First-principles data

HSE06+D3(BJ) gives C30H15IN9 (P1) (external pressure of 3 GPa) (remark: doubtful: a missing or small moment may come from starting with too little spin, or none) a largest on-site spin moment of 0.000 Bohr magnetons.
PBEsol+SOC gives nickelous oxide (NiO) (R3m) a largest on-site spin moment of 1.395 Bohr magnetons and a magnitude of the largest atomic orbital magnetic moment of 0.114 Bohr magnetons. As measured, NiO (Fm-3m) has an ordered moment of 1.9 μB (for Ni).
HSE06 predicts that TlRuCrO6 (P312) (remark: doubtful) has a largest on-site spin moment of 2.283 Bohr magnetons.
r²SCAN predicts that W2MoNi (Fm-3m) (on the lattice of Ti2MoNi) has a largest on-site spin moment of 0.000 Bohr magnetons.
r²SCAN gives CeAuOS (Cmme) a largest on-site spin moment of 0.909 Bohr magnetons.
HSE06 predicts that Mn5HgS4Se2 (P3m1) has a largest on-site spin moment of 4.561 Bohr magnetons.
LDA gives FePd3 (Pmmn) (spins up-up-down-down) a largest on-site spin moment of 3.203 Bohr magnetons and a relative energy ΔE (FM start = 0) of 87.41 meV per Fe atom. In experiments on FePd3 (AuCu3 type, Pm-3m), the ordered moment is 2.73 μB (for Fe, literature value, atomic order possibly incomplete).
r²SCAN predicts that magnetite (triiron tetraoxide) (Fd-3m) (sheared by +1.5% between the [110] and [001] axes) has a largest on-site spin moment of 3.822 Bohr magnetons. Experiment gives unstrained Fe3O4 (Fd-3m) an ordered moment of 4 μB (powder, for Fe, 298 K, A (tetrahedral) site, room temperature uncertain).
r²SCAN gives Hf4ZrMn5 (P4/mmm) a largest on-site spin moment of 3.475 Bohr magnetons.
SCAN gives KVSe2O8 (C2/m) a largest on-site spin moment of 1.804 Bohr magnetons.
B1WC gives Na2ScCrSe4 (P2/m) (uud spin arrangement) a largest on-site spin moment of 3.059 Bohr magnetons and a total energy with respect to the solution started from parallel spins of 13.02 meV per Cr atom.
r²SCAN gives sodium thiochromite (NaCrS2) (P-3m1) (with the lattice vectors of NaCrSe2) a largest on-site spin moment of 3.063 Bohr magnetons and an orbital magnetic moment μL of the most magnetic species of -0.018 Bohr magnetons. In experiments on unstrained NaCrS2 (O3-type layered, rhombohedral, R-3m), the ordered moment is 3 μB (for Cr, quoted experimental value).
MVS gives LaCmBr3Cl3 (P-6) (+1.5% axial strain in the [11-20] direction) a largest on-site spin moment of 6.578 Bohr magnetons.
HSE06 gives β-manganese(II) pyrovanadate (C2/m) (-1.6% (001) biaxial strain) a largest on-site spin moment of 4.362 Bohr magnetons, a ΔE vs. the undeformed cell of 2.141 meV atom⁻¹ and an average of the two in-plane principal stresses (tension taken as positive) of -1.646 GPa. Experimentally, unstrained Mn2V2O7 (alpha, triclinic, P-1) has an ordered moment of 5.19 μB (single crystal, for Mn, 4 K, single-crystal neutron diffraction refinement).
r²SCAN gives LaRuSbO6 (P312) a largest on-site spin moment of 1.544 Bohr magnetons.
PBE+U gives Tl3VF7 (Cm) a largest on-site spin moment of 0.990 Bohr magnetons.
r²SCAN predicts that NiVO4 (Imma) (-1.2% (001) biaxial strain) has a largest on-site spin moment of 0.871 Bohr magnetons, a ΔE vs. the undeformed cell of 5.517 meV atom⁻¹ and an average of the two in-plane principal stresses (tension taken as positive) of -7.309 GPa.
HSE06 gives La2NiGaO6 (C2/m) (spins alternating (110) planes) a largest on-site spin moment of 0.926 Bohr magnetons.
PBEsol predicts that Sr3Cr2O8 (R-3m) (under uniaxial strain of +1.5% in the [0001] direction, other dimensions fixed) (remark: doubtful: differences from other cells or methods may come from unequal k-meshes, smearings or other settings) has a largest on-site spin moment of 0.722 Bohr magnetons.
SCAN gives BaMnOsO6 (P312) (-4.5% (0001) biaxial strain) a largest on-site spin moment of 2.700 Bohr magnetons.
PBEsol predicts that CaCePd2As2 (Pmma) (-0.8% axial strain in the [001] direction) has a largest on-site spin moment of 0.246 Bohr magnetons, a ΔE vs. the undeformed cell of 0.520 meV atom⁻¹, a σ_uniaxial (tensile > 0) of -0.920 GPa, an average DOS within approximately ±0.4 eV of the Fermi level of 2.126 states/eV per atom and a spin polarisation near the Fermi level of 14.21 %.
r²SCAN predicts that Rb2CoF4 (I4/mmm) (AFM, alternating (101) planes) has a largest on-site spin moment of 2.745 Bohr magnetons.
CAM-B3LYP gives Cd2Mn2SSe3 (P1) a largest on-site spin moment of 4.479 Bohr magnetons.
r²SCAN gives vanadium(II) selenide (VSe) (Cmcm) (+3% axial strain in the [010] direction) a largest on-site spin moment of 2.396 Bohr magnetons.